Computed values

DFT-PBEsol run on ZrAg4(001) slab (space group Immm, orthorhombic), film 7.3 angstroms in thickness finished: vacuum work function = 3.55 eV
DFT-HSE06 run on Zr3Zn4In2(110) slab (space group C2/m, monoclinic), film 7.9 angstroms in thickness finished: vacuum work function = 4.21 eV
DFT-r2SCAN run on NbSe4 (space group P4/mcc, tetragonal) (remark: doubtful: it includes the strain energy of another functional's geometry) finished: E_f = -0.60 eV per atom
DFT-PBEsol run on CdO (cadmium monoxide) (space group P63mc, hexagonal), neutral missing Cd atom (site 1 of 2), O-rich environment, 32 atoms per supercell finished: E_form = 3.00 eV
LMBJ run on Ga2PAs (space group R3) finished: calculated largest spacing between adjacent energy levels near the Fermi level = 0.509 eV, calculated ε(lowest unoccupied) − ε(highest occupied) = 0.509 eV [lab value: Ga2PAs (alloy, F-43m): band gap 2.0 eV (300 K)]
DFT-r2SCAN run on MgTi5N6 (space group C2/m, monoclinic), Zr dopant on a Ti site (site 3 of 3), 1/15 substitution finished: average DOS within approximately ±0.4 eV of the Fermi level = 0.307 states/eV per atom
DFT-HSE06 run on CsRb2OsO4 (space group I-4m2, tetragonal), Rh dopant on an Os site, 1/4 substitution (remark: doubtful: the cells may differ in a second way, such as a distortion that only some of them made, so their differences needn't come from the stated change) finished: average DOS within approximately ±0.4 eV of the Fermi level = 0.009 states/eV per atom
DFT-r2SCAN run on Ca5As3 (space group P63/mcm, hexagonal), Si dopant on an As site, 16.7% Si-doped finished: unit-cell parameter a = 8.568 Å, unit cell dimension c = 6.737 Å, mean distance between the dopant and its 7 nearest neighbours = 3.049 Å, relative variation of the volume per atom = 0.723 %